DFT results

PET-OMat-S (machine-learned potential) predicts that LaRu₂Si₂B [P4/mmm] has an elastic tensor component C44 of 74.14 GPa, a ν_VRH of 0.236, a longitudinal wave velocity of the polycrystalline aggregate of 6.347 km/s, a transverse acoustic velocity vT in polycrystalline form of 3.732 km/s and a θD from elastic constants of 491.8 K. r²SCAN predicts that CuAuSn [P4₂/mmc] has an electronic density of states near the Fermi level (within about 0.4 eV) of 0.357 states/eV per atom and a frequency of the highest optical mode at Γ in the computed cell of 201.3 cm^-1. PBEsol gives Ta₃Co₂Rh₃ [Cmmm] a bulk modulus B of 255 GPa. r²SCAN gives tungsten mononitride [P6₃/mmc] a mass density of 16.35 g/cm^3, a mean NN distance of 2.183 angstrom, a length of lattice vector a of 2.833 angstrom, a lattice constant c of 5.784 angstrom and a shortest interatomic distance involving W of 2.183 angstrom. Experiment gives WN (hexagonal, P-6m2) a density of 15940 kg/m³. PBEsol predicts that MgAs₂ [I4₁22] (under 4 GPa) has a computed bandgap of 0.74 eV. r2SCAN+rVV10 gives Ca2MgIn3Zn4 [C222] an electronic density of states near the Fermi level (within about 0.4 eV) of 0.386 states/eV per atom. SCAN gives InSbO₂ [P6₃/mmc] a computed bandgap of 0.00 eV. TASK predicts that digallium pentatelluride [I4/m] (uniaxial strain ε = +1.2% along [001]) has a computed minimum direct band gap of 1.791 eV. Experiment gives Ga2Te5 (I4/m) a smallest direct gap of 1.36 eV (film, optical absorption corrected for scattering). rSCAN predicts that CGe7 [Pmm2] (remark: doubtful: it includes the strain energy of another functional's geometry) has an enthalpy of formation of 0.27 eV atom⁻¹. SevenNet-l3i5 (machine-learned potential) gives Li₂CaOSe [P4/mmm] an enthalpy of formation of -1.85 eV atom⁻¹. LDA (VWN) predicts that MoPt₂Au₂ [P3̄m1] has a computed bandgap of 0.00 eV. HSE12s predicts that tungsten diarsenide [P6₃/mmc] has a bulk modulus B of 132 GPa. LDA gives W₂Pt₃ [I4/mmm] a V/N of 14.9 Å³/atom. HSE06 predicts that AlB2N3 [I-4m2] (-0.5% biaxial strain in the (001) plane) has a computed bandgap of 4.53 eV. PBEsol gives trichromium silicide [Fm3̄m] (uniaxial strain ε = +0.8% along [001]) a magnetic moment per atom of 0.24 Bohr magnetons per atom. DD-r2SCANH+SOC gives KLaSn2O6 [C2/m] (on the lattice of KLaTi2O6) a computed bandgap of 6.16 eV. PBEsol predicts that ordered GaP₀.₂₅Sb₀.₇₅ [Cm] (-0.8% (001) biaxial strain) (remark: without LO-TO splitting) has an ω_max(Γ) of 322 cm^-1. SevenNet-0 (machine-learned potential) gives Sc6As3TeSe2 [C2/m] (remark: without LO-TO splitting) an ω_max(Γ) of 210 cm^-1. SG4 predicts that Mg3Au2In [P4/mmm] has an electronic density of states near the Fermi level (within about 0.2 eV) of 0.271 states/eV per atom. r²SCAN gives Ti₄N₅ [I4/m] an electronic density of states near the Fermi level (within about 0.2 eV) of 0.227 states/eV per atom. PBEsol predicts that CaCd₂Zn₂S₅ [R3m] (remark: doubtful) has a direction-averaged optical dielectric constant of 5.771 and a long-wavelength refractive index n∞ averaged over polarisation directions of 2.402. PET-OMat-S (machine-learned potential) predicts that MgGa2SiN4 [I-42m] (at 6 GPa) has a V/N of 10.9 Å³/atom. r²SCAN gives Sr3CaO4 [Cmmm] a V/N of 16.3 Å³/atom. r²SCAN gives AgInSSe [I212121] a lowest optical phonon frequency at Γ (imaginary shown as negative) of 18.52 cm^-1, a Tr(κL)/3 at 300 K of 0.805 W/mK and a mean phonon thermal conductivity κph at 300 K, excluding phonon-isotope scattering of 0.808 W/mK. HSE06 predicts that LaHf₂Ni [P4/mmm] has a lowest optical phonon frequency at Γ (imaginary shown as negative) of 40.05 cm^-1. HSE06 predicts that Cu₂MgGeS₂Te₂ [Fmm2] (remark: doubtful) has an electron band mass of 0.18 m_e. LDA gives cotunnite hafnia (-2.4% (001) biaxial strain) a V/N of 9.2 Å³/atom. Experiment gives unstrained HfO2 (P21/c) a volume of 11.53 Å³/atom (diffraction). MACE-MPA-0 (machine-learned potential) gives Ni₅Al [Cmmm] (uniaxial strain ε = -4.5% along [001]) an energy relative to the unstrained structure of 6.924 meV atom⁻¹ and an applied uniaxial stress (σ > 0 for tension) of -4.197 GPa. HSE06 predicts that MgZnCuInS₄ [I4̄] (remark: doubtful: it includes the strain energy of another functional's geometry) has an E_mix (ref. Mg₂CuInS₄ and Zn₂CuInS₄, both I4̄2m) of 0.773 meV atom⁻¹. LDA predicts that alpha-beryllium oxide (+2% (101̄0) biaxial strain) has a V/N of 6.9 Å³/atom. As measured, unstrained BeO (P63mc) has a volume of 6.90 Å³/atom (diffraction). HSE06 predicts that L10 FePt [P4/mmm] (remark: without LO-TO splitting) has an ω_max(Γ) of 239 cm^-1. BLYP gives In₂GaAl₂P₅ [I4̄m2] an electron band mass of 0.10 m_e.